Formula, Space group, System, experimental value, Theory, Remark, Result
olivine LFP, -, -, "volume 10.39 Å³/atom (293 K, diffraction)", rVV10, -, average volume per atom 10.6 Å³/atom
perite PbBiO₂Cl, -, -, "a = 5.627, b = 12.425, c = 5.575 Å (diffraction, on the paper's own axes)", HSEsol, -, lattice constant a 5.579 Å; b 12.280 Å; c 5.523 Å
AlB2-type CrB2, P6/mmm, -, "shear modulus 175 GPa (single crystal, 300 K, rectangular parallelepiped resonance), Young's modulus 540 GPa, Poisson's ratio 0.206 (single crystal, 300 K, rectangular parallelepiped resonance), C11 583.7 GPa (single crystal, 300 K, rectangular parallelepiped resonance), C12 117.3 GPa (single crystal, 300 K, rectangular parallelepiped resonance), C13 119.7 GPa (single crystal, 300 K, rectangular parallelepiped resonance)", revPBE, -, isotropic shear modulus 182 GPa; polycrystalline Young's modulus E 435 GPa; Poisson coefficient ν in the isotropic approximation 0.197; single-crystal elastic constant C11 579 GPa; single-crystal elastic constant C12 125 GPa; single-crystal elastic constant C13 94.8 GPa
EuCdGeS₄, Ama2, -, -, r2SCAN0, in its own antiferromagnetic order, magnetization M 0.00 μ_B/atom
rhombohedral antimony, R3̄m, -, Sb (amorphous): band gap 0.1 eV, BLYP, it relaxed far from the starting structure, calculated VBM–CBM gap 1.36 eV
Ti5Si3, P63/mcm, -, formation enthalpy -0.75 eV/atom (hexagonal), vdW-DF3-opt2, -, E_f -0.77 eV per atom
orthorhombic yttrium orthoferrite, Pnma, -, volume 11.19 Å³/atom (diffraction), rVV10, -, average volume per atom 11.5 Å³/atom
Mo2BC, Cmcm, -, -, BLYP, -, single-crystal elastic constant C33 507 GPa; single-crystal elastic constant C44 145 GPa; single-crystal elastic constant C66 150 GPa
gadolinium gallium garnet (Gd₃Ga₅O₁₂), -, -, -, r2SCAN+rVV10, -, E_f -2.83 eV per atom
Ba2CoWO6, Fm-3m, -, -, revPBE, -, E_f -2.14 eV per atom
B1 magnesia, -, structure from r2SCAN relaxation, volume 9.33 Å³/atom (diffraction), AFQMC, "in a supercell of 8 atoms, carried to the infinite crystal by the RPA", average volume per atom 9.3 Å³/atom
HgSO4, Pmn21, -, formation enthalpy -704.17 kJ/mol (298 K), vdW-DF3-opt2, -, E_f -1.10 eV per atom
rock-salt ytterbium monoselenide, Fm3̄m, -, "bulk modulus 61 GPa (powder, high-pressure X-ray diffraction)", PBE+D3, -, bulk elastic modulus 57 GPa
sodium peroxide, P6̄2m, -, formation enthalpy -510.9 kJ/mol (298 K), r²SCAN, -, E_f -1.19 eV per atom
potassium fluoride, Fm3̄m, -, "bulk modulus 30.5 GPa (NaCl structure, 298 K, adiabatic)", optB88-vdW, -, bulk elastic modulus 35 GPa
rock-salt calcium selenide, Fm3̄m, -, -, vdW-DF3-opt2, -, isotropic shear modulus 35.8 GPa; polycrystalline Young's modulus E 87.4 GPa; Poisson coefficient ν in the isotropic approximation 0.221; single-crystal elastic constant C11 121 GPa; single-crystal elastic constant C12 17.6 GPa; single-crystal elastic constant C13 17.6 GPa
EuAuSb, P63/mmc, -, -, B3LYP, -, Debye temperature θ_D 172 K
cobalt(II) titanate, R3̄, -, band gap 2.2 eV, HSE, -, calculated VBM–CBM gap 3.75 eV
mullite-type BiMn₂O₅, -, -, "a = 7.54, b = 8.534, c = 5.766 Å (diffraction, on the paper's own axes)", HSE06+D3, -, lattice constant a 7.493 Å; b 8.486 Å; c 5.699 Å
hexagonal niobium disilicide, -, -, -, GGA-PBEsol, -, magnetization M 0.00 μ_B/atom
Na5Al3F14, P4/mnc, -, "a = 7.01, c = 10.41 Å (chiolite)", GGA-PBE, -, lattice constant a 7.138 Å; c 10.575 Å
chalcopyrite cadmium silicon arsenide, I4̄2d, -, "a = 5.884, c = 10.882 Å (chalcopyrite, 298 K)", HSEsol, -, lattice constant a 5.854 Å; c 10.895 Å
zinc-blende ZnSe, F-43m, -, volume 22.55 Å³/atom (diffraction), HSE, -, average volume per atom 23.2 Å³/atom
La4FeSb2Se10, Pbcm, -, "a = 15.596, b = 7.869, c = 13.96 Å (293 K, diffraction, on the paper's own axes)", revPBE+D3, D3 may have made this false, lattice constant a 15.509 Å; b 7.836 Å; c 13.670 Å
zinc-blende boron antimonide, -, -, -, MS2, -, lattice constant a 5.241 Å
monoclinic lanthanum dititanate, -, -, -, PBE0, -, E_f -3.52 eV per atom
Ti2AlC MAX phase, P63/mmc, -, -, vdW-DF-cx, "the same as without the splitting, since it is a metal in vdW-DF-cx", top Γ-point phonon frequency ν_max with the long-range dipole-dipole (LO-TO) correction 659 cm-1
CeRhAs, Pnma, -, -, HSE06+D3, -, E_f -1.38 eV per atom
CsCuS₆, P1̄, -, band gap 2.2 eV, GGA-PBE, -, calculated E_g (direct) 1.31 eV
calcite-type ferric borate, R3̄c, -, -, PBE0, the highest of several in any direction, LO phonon frequency at Γ 1396 cm-1
Pb₂NbO₂(SeO₃)₂Cl, P2₁, -, -, BLYP, -, lattice constant a 9.258 Å; b 5.575 Å; c 11.176 Å; lattice angle β 113.61 °
NaCl-type strontium selenide, -, -, zone-centre TO phonon 141 cm⁻¹, vdW-DF-cx, -, ω_TO(Γ) 139 cm-1